LDA gives Ga2NP (space group P3m1, No. 156) (ε_biax = -1.2% in the (10-10) plane) (remark: doubtful: the average over energy may be far from the value at the Fermi level itself, and can even change the other way) a density of states within about 0.2 eV of the Fermi level of 0.073 states/eV per atom.
TPSS predicts that Hf3Zr (space group Pmm2, No. 25) (at the lattice parameters of Sc3Zr) has a density of states within about 0.2 eV of the Fermi level of 0.872 states/eV per atom and a mean Fermi velocity of 3.378 10⁵ m/s.
LDA gives Li2Nb2Se3S (space group P3m1, No. 156) (remark: doubtful) a static permittivity of 16.
HSE12s+SOC gives Pb4Zn2S3Se3 (space group C2/m) (remark: doubtful: the gap is so narrow that the bands may be crossed or inverted) a calculated smallest direct gap of 0.971 eV.
LDA predicts that zinc-blende beryllia has a static permittivity of 7. As measured, BeO (P63mc) has a static permittivity of 6.5 (298 K).
r2SCAN+D4 gives LaO2 (space group I4/mmm, No. 139) a volume of 14 Å³ per atom.
GGA-PBEsol predicts that GaSi5 (space group P-3m1, No. 164) has a density of 3.948 g/cm³, a mean distance to the nearest neighbour of 2.688 Å, a lattice constant a of 2.734 Å and a mean distance from the Si site to its 12 nearest neighbours of 2.734 Å.
r²SCAN predicts that CsLiCdTe2 (space group I-4m2) has a hole mass (harmonic mean over directions) of 0.531 m_e.
HSE gives B2PAs (space group P-4m2, No. 115) a calculated smallest direct gap of 1.989 eV.
LDA predicts that InB3N3As (space group R3m) (remark: doubtful: it includes the strain energy of another functional's geometry) has an energy of formation of -0.2 eV per atom.
GGA-PBEsol predicts that 4H-Cu (space group P63/mmc) has a density of states within about 0.2 eV of the Fermi level of 0.307 states/eV per atom, a shear modulus (Hill average) of 57.09 GPa, a Young's modulus (Hill average) of 153.7 GPa, an energy relative to the fcc structure of 3.00 meV/atom, a Poisson's ratio (Hill average) of 0.346 and a longitudinal speed of sound in a polycrystal of 5.103 km/s. Measurements on Cu (fcc, Fm-3m) find a shear modulus of 48 GPa and a longitudinal speed of sound of 4760 m/s. Measurements on Cu (phase not stated) find a Young's modulus of 117 GPa (73 K) and a Poisson's ratio of 0.35 (rolled, annealed).
r2SCANh predicts that TeSe2 (space group C2/m, No. 12) has a calculated band gap of 0.8 eV.
mBEEF gives Fr2CuAgTiTe4 (space group C222, No. 21) a volume of 36 Å³ per atom.
GGA-PBEsol gives IrPdZnGa (space group F-43m, No. 216) a bulk modulus of 206 GPa.
EAM (force field) predicts that L12 titanium trialuminide (space group Pm-3m, No. 221) (under +3% shear between [110] and [001]) has an energy relative to the unstrained cell of 3.387 meV/atom and a shear stress of 2.173 GPa.
HSE predicts that MoZn2 (space group R-3m, No. 166) has an energy of formation of 0.2 eV per atom.
PBEsol+SOC gives CaEuSn4 (space group P2/m, No. 10) a net moment of 1.2 μB per atom.
LDA predicts that hexagonal dilithium peroxide has a mean electronic relative permittivity of 3.188, a long-wavelength refractive index (mean over directions) of 1.785 and a birefringence (extraordinary less ordinary index) of 0.328.
GGA-PBEsol gives TaRuNiCu (space group Pmmm, No. 47) a volume of 13 Å³ per atom.
LDA predicts that NaAlAsH (space group P63mc) has a hole mass (harmonic mean over directions) of 0.661 m_e.
rVV10 gives CuC2N3 (space group Cmcm) (-1% biaxial strain in the (001) plane) an energy relative to the unstrained cell of 0.266 meV/atom and a mean in-plane stress, positive in tension of -0.325 GPa.
PET-OMAD-S (machine-learned potential) gives LaYGaIn (space group F-43m, No. 216) a shear modulus (Hill average) of 15.99 GPa, a Young's modulus (Hill average) of 43.99 GPa, an elastic constant C11 of 64.33 GPa, an elastic constant C12 of 56.30 GPa, an elastic constant C44 of 36.27 GPa and a Poisson's ratio (Hill average) of 0.376.
SCAN predicts that A15 Mo3Ge has a volume of 15 Å³ per atom.
PBEsol+D3(BJ) predicts that RbGaGeBr5Cl (space group P1) (remark: doubtful: it includes the strain energy of another functional's geometry) has an energy of mixing from RbGaGeBr6 and RbGaGeCl6 in the P312 structure of -0.335 meV/atom.
GGA-PBEsol gives MnBeZn2O4 (space group I-42m) (-2.4% uniaxial strain along [110], other dimensions held) a lowest optical phonon at the zone centre (negative if imaginary) of 126.9 cm⁻¹.
rVV10 predicts that SrPbHg2O2S2 (space group P3m1, No. 156) has a lowest optical phonon at the zone centre (negative if imaginary) of 16.83 cm⁻¹.
r2SCAN+rVV10 gives chromium silicon tritelluride (CrSiTe3) (space group R-3, No. 148) ([1-100] axis strained uniaxially by +0.8%) a largest spin moment on one atom of 3.318 μB. When unstrained CrSiTe3 (rhombohedral van der Waals layered, R-3) is measured, the ordered moment is 2.8 μB (single crystal, for Cr, 2 K, isothermal magnetization).
v2-sregTM predicts that Na2HgSnSSe3 (space group Cm, No. 8) (remark: doubtful) has a hole mass (harmonic mean over directions) of 1.291 m_e.
r²SCAN predicts that Ag2PbSTe2 (space group Cmc2_1, No. 36) has a volume of 31 Å³ per atom.
AM05 gives LiAlSnPbO6 (space group R3, No. 146) a shear modulus (Hill average) of 70.39 GPa, a Young's modulus (Hill average) of 172.3 GPa, an elastic constant C11 of 238.6 GPa, an elastic constant C12 of 84.83 GPa, an elastic constant C13 of 42.91 GPa and an elastic constant C33 of 153.8 GPa.
HSE gives In3GaS2Se4 (space group P1, No. 1) a volume of 28 Å³ per atom.
HSE gives magnesium selenide (MgSe) (space group R3m, No. 160) a calculated smallest direct gap of 3.635 eV. As measured, MgSe (zincblende, F-43m) has a band gap of 4.0 eV.